## BaB6 (Pm-3m)
vdW-DF-cx results
G_iso: 133 GPa
isotropic Young's modulus: 307 GPa
effective isotropic Poisson ratio: 0.156
elastic constant C11: 393 GPa
elastic constant C12: 26.4 GPa
elastic constant C13: 26.4 GPa
measured: Young's modulus 385 GPa (CaB6 type)

## Nb4AlC3 (P63/mmc)
HSE results
G_iso: 164 GPa
isotropic Young's modulus: 400 GPa
effective isotropic Poisson ratio: 0.220
elastic constant C11: 471 GPa
elastic constant C12: 134 GPa
elastic constant C13: 141 GPa
measured: shear modulus 127 GPa, Young's modulus 306 GPa (413 MAX phase), Poisson's ratio 0.2 (413 MAX phase)

## Au (Fm-3m)
rVV10 results
G_iso: 16.7 GPa
isotropic Young's modulus: 48.1 GPa
effective isotropic Poisson ratio: 0.440
elastic constant C11: 145 GPa
elastic constant C12: 126 GPa
elastic constant C13: 126 GPa
measured: shear modulus 27 GPa, Young's modulus 78 GPa (293 K), Poisson's ratio 0.42 (fcc), C11 186 GPa (fcc, single crystal, 298 K), C12 157 GPa (fcc)

## YbP (Fm-3m)
r²SCAN+D4 results
G_iso: 39.8 GPa
isotropic Young's modulus: 102 GPa
effective isotropic Poisson ratio: 0.282
elastic constant C11: 187 GPa
elastic constant C12: 23.6 GPa
elastic constant C13: 23.6 GPa
measured: C11 270.3 GPa (NaCl structure, single crystal, Brillouin scattering), C12 150.4 GPa (NaCl structure, single crystal, Brillouin scattering)

## cubic BaZrO3 (Pm-3m)
GGA-PBEsol results
G_iso: 98.1 GPa
isotropic Young's modulus: 245 GPa
effective isotropic Poisson ratio: 0.250
elastic constant C11: 324 GPa
elastic constant C12: 82.8 GPa
elastic constant C13: 82.8 GPa
measured: shear modulus 103 GPa (cubic perovskite), Young's modulus 243 GPa, Poisson's ratio 0.237 (polycrystal, 96% dense, 298 K)

## Bi2Ge3O9 (P63/m)
B3LYP results
G_iso: 29.3 GPa
isotropic Young's modulus: 68.3 GPa
effective isotropic Poisson ratio: 0.165
elastic constant C11: 86.5 GPa
elastic constant C12: 5.4 GPa
elastic constant C13: 17.0 GPa

## HoPO4 (I41/amd)
LAK results
G_iso: 65.4 GPa
isotropic Young's modulus: 172 GPa
effective isotropic Poisson ratio: 0.314
elastic constant C11: 279 GPa
elastic constant C12: 33.1 GPa
elastic constant C13: 108 GPa
measured: Young's modulus 170 GPa (polycrystal, 98% dense), Poisson's ratio 0.299 (polycrystal, 98% dense)

## Cr2Ca3Si3O12 (Ia-3d)
r²SCAN+rVV10 results
G_iso: 96.8 GPa
isotropic Young's modulus: 243 GPa
effective isotropic Poisson ratio: 0.256
elastic constant C11: 318 GPa
elastic constant C12: 90.2 GPa
elastic constant C13: 90.2 GPa
measured: shear modulus 92 GPa (uvarovite garnet), C11 304 GPa (uvarovite, garnet, single crystal, 298 K), C12 91 GPa (uvarovite, garnet, single crystal, 298 K)

## TbN (Fm-3m)
AM05 results
G_iso: 128 GPa
isotropic Young's modulus: 307 GPa
effective isotropic Poisson ratio: 0.200
elastic constant C11: 358 GPa
elastic constant C12: 76.9 GPa
elastic constant C13: 76.9 GPa

## hexagonal VB2
vdW-DF2 results
G_iso: 211 GPa
isotropic Young's modulus: 497 GPa
effective isotropic Poisson ratio: 0.178
elastic constant C11: 625 GPa
elastic constant C12: 110 GPa
elastic constant C13: 116 GPa
measured: Young's modulus 510 GPa

## spinel Sn3N4 (Fd-3m)
r²SCAN results
G_iso: 107 GPa
isotropic Young's modulus: 270 GPa
effective isotropic Poisson ratio: 0.260
elastic constant C11: 282 GPa
elastic constant C12: 140 GPa
elastic constant C13: 140 GPa
measured: shear modulus 64 GPa (γ, spinel, nanoindentation)

## rocksalt TiN (Fm-3m)
vdW-DF2 results
G_iso: 165 GPa
isotropic Young's modulus: 404 GPa
effective isotropic Poisson ratio: 0.226
elastic constant C11: 493 GPa
elastic constant C12: 123 GPa
elastic constant C13: 123 GPa
measured: shear modulus 173 GPa (Brillouin scattering), Young's modulus 340 GPa, Poisson's ratio 0.19 (cubic), C11 625 GPa (cubic), C12 171 GPa (cubic)

## NaMnF3 (Pnma)
r²SCAN results
G_iso: 28.8 GPa
isotropic Young's modulus: 75.7 GPa
effective isotropic Poisson ratio: 0.314
elastic constant C12: 44.6 GPa
elastic constant C13: 54.4 GPa
elastic constant C33: 97.5 GPa

## marshite (CuI)
MS2 results
G_iso: 16.2 GPa
isotropic Young's modulus: 43.4 GPa
effective isotropic Poisson ratio: 0.336
elastic constant C11: 56.7 GPa
elastic constant C12: 37.9 GPa
elastic constant C13: 37.9 GPa
measured: C11 45.1 GPa (sphalerite), C12 30.7 GPa (sphalerite)

## γ-CuCl
r²SCAN0 results
G_iso: 9.80 GPa
isotropic Young's modulus: 27.7 GPa
effective isotropic Poisson ratio: 0.411
elastic constant C11: 58.8 GPa
elastic constant C12: 48.1 GPa
elastic constant C13: 48.1 GPa
measured: shear modulus 8.9 GPa, Young's modulus 24.8 GPa, Poisson's ratio 0.396 (zincblende, Hill average from single-crystal stiffnesses, ultrasonic pulse), C11 45.4 GPa (sphalerite), C12 36.3 GPa (sphalerite)

## L12 FeNi3 (Pm-3m)
optB88-vdW results
G_iso: 92.9 GPa
isotropic Young's modulus: 241 GPa
effective isotropic Poisson ratio: 0.298
elastic constant C11: 280 GPa
elastic constant C12: 158 GPa
elastic constant C13: 158 GPa
measured: C11 250.8 GPa (rectangular parallelepiped resonance), C12 148 GPa (298 K)